Computed values

Cl4NaOTa (C2), under biaxial strain of -1.6% in the (100) plane
functional: HSE06+D3(BJ)
remark: without LO-TO splitting
ω_max(Γ): 524 1/cm

BiSSb3Te5 (Pm), uniaxial [001] strain of -1.2%
functional: vdW-DF-cx
remark: doubtful: the gap is so narrow that the bands may be crossed or inverted
calculated band gap: 0.10 eV

FeSeS (Pmn21)
functional: PBEsol
formation energy from the elements: -0.57 eV/atom

TiGe (Cmcm), on the lattice of ZrGe
functional: HSE06
calculated band gap: 0.00 eV

ordered Mg0.4Cd0.6Se0.2Te0.8 (R3m), under biaxial strain of +1.6% in the (10-10) plane
functional: PBEsol
ΔE vs. the undeformed cell: 3.017 meV/atom
⟨σ∥⟩ (tension positive): 0.926 GPa

Al2MgSe4 (Cccm)
functional: SOGGA11-X
calculated minimum direct band gap: 4.115 eV

PbSeSnTe (P21/m), +1.2% [100]/[010] shear strain
functional: r2SCAN
lowest zone-centre optic mode frequency (negative when imaginary): -34.53 1/cm

CaF6Mn (R-3), under biaxial strain of +0.5% in the (0001) plane
functional: HSE06
net magnetic moment μ: 0.38 μB per atom

ferroelectric orthorhombic O2Zr
functional: PBEsol
calculated band gap: 3.86 eV
measured: O2Zr (phase not stated): band gap = 5.8 eV (gate oxide)

ordered Hf0.25Zr0.75H2 (I4/mmm)
functional: r2SCAN
DOS near EF (about ±0.4 eV): 0.211 states/eV per atom
highest Gamma-point phonon wavenumber of the calculated cell: 1372 1/cm
formation energy referenced to the I4/mmm phases of ZrH2 and HfH2: -1.469 meV/atom

As2HfZn (R-3m)
functional: PBEsol
calculated band gap: 0.00 eV

ordered Hf0.5Zr0.5Ag (P4mm)
functional: rev-vdW-DF2
DOS near EF (about ±0.2 eV): 0.547 states/eV per atom
Fermi velocity averaged over the Fermi surface: 4.758 10⁵ m/s

CN2VW2 (C2), pressure: 10 GPa
functional: r2SCAN
average volume per atom: 9.5 A^3/atom

B1 NY, under biaxial strain of +1.5% in the (001) plane
functional: HSE06
calculated minimum direct band gap: 1.553 eV
ΔE vs. the undeformed cell: 7.255 meV/atom
⟨σ∥⟩ (tension positive): 5.131 GPa
measured: unstrained NY (Fm-3m): smallest direct gap = 1.45 eV (powder, optical absorption edge)

Cs2WO2S2 (C2/c)
functional: PBEsol
θD from the mean sound velocity: 121.3 K

CoO6V2 (C2/m)
functional: rMS-RPBEl
maximum spin magnetic moment on a single atom: 2.539 μB
measured: ordered moment = 4.77 μB (for Co, including a large orbital part, at 4 K, by neutron diffraction, on a powder)